Ti₂RhGa [No. 47] by DFT (PBEsol) -> cell length a 2.893 Å, length of lattice vector b 3.723 Å, length of lattice vector c 5.462 Å, calculated density 7.574 g/cm^3, average nearest-neighbor distance ⟨dNN⟩ 2.704 Å
Ga₃As₂Sb [No. 44], (100) biaxial strain, ε = -2% by DFT (PBEsol) -> cell length a 4.185 Å, length of lattice vector b 12.12 Å, length of lattice vector c 5.703 Å, calculated density 5.521 g/cm^3, average nearest-neighbor distance ⟨dNN⟩ 2.461 Å, shortest Sb nearest-neighbour distance 2.592 Å
Pt₂AgCuAl₁₂ [No. 156], P = 20 GPa by r2SCAN meta-GGA -> cell length a 4.163 Å, length of lattice vector c 15.00 Å, calculated density 6.532 g/cm^3, average nearest-neighbor distance ⟨dNN⟩ 2.444 Å
TaMoS₄ [No. 164] by PBE+D3(BJ) -> cell length a 3.227 Å, length of lattice vector c 24.02 Å, calculated density 6.211 g/cm^3, average nearest-neighbor distance ⟨dNN⟩ 2.433 Å, shortest Mo nearest-neighbour distance 2.415 Å, longest Mo–X distance (X = first-shell neighbor) 2.417 Å
CuSeO₄ [No. 63], -1.5% strain applied along the [100] axis by DFT (PBEsol) -> cell length a 5.413 Å, length of lattice vector b 8.096 Å, length of lattice vector c 6.517 Å, calculated density 4.803 g/cm^3, average nearest-neighbor distance ⟨dNN⟩ 1.721 Å, shortest O nearest-neighbour distance 1.659 Å
Ga₅AsSb₄ [No. 82] by DFT (PBEsol) -> cell length a 9.519 Å, length of lattice vector c 6.024 Å, calculated density 5.540 g/cm^3, average nearest-neighbor distance ⟨dNN⟩ 2.555 Å
omega-Ti by DFT (PBE) -> cell length a 4.576 Å, length of lattice vector c 2.829 Å, calculated density 4.648 g/cm^3, average nearest-neighbor distance ⟨dNN⟩ 2.704 Å, shortest Ti nearest-neighbour distance 2.642 Å, longest Ti–X distance (X = first-shell neighbor) 2.997 Å; vs expt.: a = 4.625, c = 2.813 Å (ω, hexagonal, 298 K); Ti (α (hcp), P63/mmc): density = 4.54 g/cm³ (293 K)
NaBiO₂ [No. 166] by DFT (PBE) -> cell length a 3.543 Å, length of lattice vector c 17.20 Å, calculated density 7.030 g/cm^3, average nearest-neighbor distance ⟨dNN⟩ 2.469 Å, shortest Bi nearest-neighbour distance 2.439 Å, longest Bi–X distance (X = first-shell neighbor) 2.439 Å
MgCd₂ZnTe₄ [No. 47], P = 3 GPa by DFT (PBE) -> cell length a 4.169 Å, length of lattice vector b 5.907 Å, length of lattice vector c 8.373 Å, calculated density 6.643 g/cm^3, average nearest-neighbor distance ⟨dNN⟩ 2.934 Å, mean distance d_avg of the 6 nearest atoms from the Te site 2.954 Å
W₄S₃Se₅ [No. 156], +2.25% strain applied along the [0001] axis by r²SCAN+D3(BJ) -> cell length a 3.246 Å, length of lattice vector c 26.24 Å, calculated density 8.508 g/cm^3, average nearest-neighbor distance ⟨dNN⟩ 2.480 Å, shortest W nearest-neighbour distance 2.416 Å, longest W–X distance (X = first-shell neighbor) 2.529 Å
Dy₂Fe₃Pd₉P₇ [No. 6] by DFT (PBE) -> cell length a 9.717 Å, length of lattice vector b 3.886 Å, length of lattice vector c 9.747 Å, β (conventional cell) 119.6 °
ZrTiCu₂ [No. 51] by DFT (PBE) -> cell length a 4.083 Å, length of lattice vector b 3.077 Å, length of lattice vector c 10.34 Å, calculated density 6.807 g/cm^3, average nearest-neighbor distance ⟨dNN⟩ 2.604 Å
W₂SSe₃ [No. 31] by PBE+D3(BJ) -> cell length a 3.248 Å, length of lattice vector b 5.622 Å, length of lattice vector c 12.66 Å, calculated density 9.145 g/cm^3, average nearest-neighbor distance ⟨dNN⟩ 2.471 Å, shortest W nearest-neighbour distance 2.406 Å
Zn₂Ga₃AlO₈ [No. 166], (0001) biaxial strain, ε = +0.75% by DFT (PBEsol) -> cell length a 5.921 Å, length of lattice vector c 14.21 Å, calculated density 5.713 g/cm^3, average nearest-neighbor distance ⟨dNN⟩ 1.956 Å, shortest O nearest-neighbour distance 1.937 Å, longest O–X distance (X = first-shell neighbor) 2.003 Å
Ga₂NP [No. 156] by DFT (PBE) -> cell length a 3.555 Å, length of lattice vector c 5.899 Å, calculated density 4.744 g/cm^3, average nearest-neighbor distance ⟨dNN⟩ 2.090 Å, shortest N nearest-neighbour distance 1.978 Å, longest N–X distance (X = first-shell neighbor) 2.126 Å
In₂GaAlAs₄ [No. 25], (100) biaxial strain, ε = +1.5% by DFT (PBE) -> cell length a 4.174 Å, length of lattice vector b 4.278 Å, length of lattice vector c 12.13 Å, calculated density 4.800 g/cm^3, average nearest-neighbor distance ⟨dNN⟩ 2.578 Å, shortest In nearest-neighbour distance 2.661 Å
antiperovskite Fe₂Ni₂N [No. 123], (001) biaxial strain, ε = +2.4% by DFT (PBE) -> cell length a 3.844 Å, length of lattice vector c 3.742 Å, calculated density 7.302 g/cm^3, average nearest-neighbor distance ⟨dNN⟩ 2.054 Å, shortest Fe nearest-neighbour distance 1.871 Å, longest Fe–X distance (X = first-shell neighbor) 2.718 Å
PdNi₃Sn₂Si₂ [No. 6], (001) biaxial strain, ε = -1% by DFT (PBEsol) -> cell length a 5.219 Å, length of lattice vector b 3.591 Å, length of lattice vector c 6.382 Å, calculated density 7.999 g/cm^3, average nearest-neighbor distance ⟨dNN⟩ 2.356 Å, shortest Si nearest-neighbour distance 2.250 Å
PbAl₂SnO₆ [No. 155] by DFT (PBEsol) -> cell length a 5.295 Å, length of lattice vector c 13.14 Å, calculated density 7.433 g/cm^3, average nearest-neighbor distance ⟨dNN⟩ 1.976 Å
CuAu-ordered GaAlN2 [P-4m2], +1.5% uniaxial strain along [001] by DFT (PBE) -> cell length a 3.152 Å, length of lattice vector c 4.529 Å, calculated density 4.602 g/cm^3, average nearest-neighbor distance ⟨dNN⟩ 1.926 Å, shortest Ga nearest-neighbour distance 1.972 Å, longest Ga–X distance (X = first-shell neighbor) 1.972 Å
Mo₂SSe₂Te [No. 8], -1.2% strain applied along the [001] axis by r²SCAN+D3(BJ) -> cell length a 26.97 Å, length of lattice vector b 3.331 Å, length of lattice vector c 5.680 Å, calculated density 6.784 g/cm^3, average nearest-neighbor distance ⟨dNN⟩ 2.511 Å, shortest Te nearest-neighbour distance 2.685 Å
PbSnS₃ [No. 160], (0001) biaxial strain, ε = +1.6% by rev-vdW-DF2 -> cell length a 3.889 Å, length of lattice vector c 28.12 Å, calculated density 5.710 g/cm^3, average nearest-neighbor distance ⟨dNN⟩ 2.673 Å, shortest Sn nearest-neighbour distance 2.637 Å, longest Sn–X distance (X = first-shell neighbor) 2.696 Å; vs expt.: unstrained PbSnS3 (orthorhombic, Pnma): density = 5.96 g/cm³
AlTaO₄ [No. 12], -1.5% strain applied along the [010] axis by r2SCAN meta-GGA -> cell length a 12.21 Å, length of lattice vector b 3.725 Å, length of lattice vector c 6.483 Å, calculated density 6.436 g/cm^3, average nearest-neighbor distance ⟨dNN⟩ 1.858 Å, shortest Ta nearest-neighbour distance 1.811 Å; vs expt.: AlTaO4 (C2/m): a = 12.135, b = 3.776, c = 6.449 Å (database entry for the structure in Z. Anorg. Allg. Chem. 596, on the paper's own axes); unstrained AlTaO4 (alumotantite, Pbcn): density = 7.47 g/cm³
Y₃Co₂Si₃ [No. 63] by DFT (PBE) -> cell length a 4.086 Å, length of lattice vector b 10.46 Å, length of lattice vector c 13.61 Å